{"compound": "GaAl2N3", "space_group": "#139", "method": "PET-OMat-S (machine-learned potential)", "volume per atom [Å³ per atom]": 8.9}
{"compound": "AgNiSn2", "space_group": "P-3m1", "method": "DFT (r2SCAN)", "ΔHf [eV per atom]": -0.06}
{"compound": "AgCuAl2", "space_group": "P3m1", "method": "DFT-PBEsol", "electron-phonon resistivity at 300 K [μΩ cm]": 9.3}
{"compound": "TiW2N3", "space_group": "P-6m2", "method": "DFT-PBE", "ΔHf [eV per atom]": -0.92}
{"compound": "CaPd2Si2", "space_group": "#139", "method": "PET-OMAD-S (machine-learned potential)", "elastic stiffness constant C44 [GPa]": 54.66, "Poisson's ratio (Voigt–Reuss–Hill average)": 0.329, "longitudinal sound speed in the polycrystalline material [km s⁻¹]": 5.224, "transverse sound velocity vt of the polycrystalline aggregate [km s⁻¹]": 2.637, "Debye characteristic temperature from elastic data [K]": 342.3}
{"compound": "ordered In0.5Ga0.5As0.5Sb0.5", "space_group": "#99", "method": "optB88-vdW", "calculated Eg [eV]": 0.00}
{"compound": "ordered Sc0.5In0.5N", "space_group": "#115", "system": "(001) biaxial strain, ε = +2%", "method": "DFT-PBEsol", "transverse sound velocity vt of the polycrystalline aggregate [km s⁻¹]": 2.886, "Debye characteristic temperature from elastic data [K]": 393.0}
{"compound": "rock-salt RbI", "space_group": "Fm-3m", "method": "DFT (LDA)", "volume per atom [Å³ per atom]": 45.3, "observed": "volume 49.47 Å³/atom (diffraction)"}
{"compound": "C15 HfZn2", "space_group": "#227", "system": "(001) biaxial strain, ε = +0.8%", "method": "DFT (LDA)", "near-Fermi-level density of states (DOS, window half-width ≈ 0.2 eV) [states/eV per atom]": 1.105, "energy difference ΔE with respect to the unstrained lattice [meV atom⁻¹]": 1.808, "average in-plane stress (tensile positive) [GPa]": 2.297}
{"compound": "calcite-type scandium orthoborate", "system": "at 1.5 GPa", "method": "DFT-PBEsol", "a-axis length [Å]": 4.756, "lattice constant c [Å]": 15.14, "calculated density [g/cm3]": 3.485, "mean nearest-neighbour distance [Å]": 1.529, "shortest bond length from B to its first coordination sphere [Å]": 1.382, "distance from B to its farthest first-shell neighbor [Å]": 1.382, "observed": "ScBO3 (calcite type, R-3c) at ambient pressure: a = 4.759, c = 15.321 Å, density 3.45 g/cm³"}
{"compound": "ordered NaI0.75Cl0.25", "space_group": "#221", "method": "PET-OMAD-S (machine-learned potential)", "volume per atom [Å³ per atom]": 30.6}
{"compound": "RuCuAl2", "space_group": "#123", "method": "DFT-PBEsol", "bulk modulus [GPa]": 172}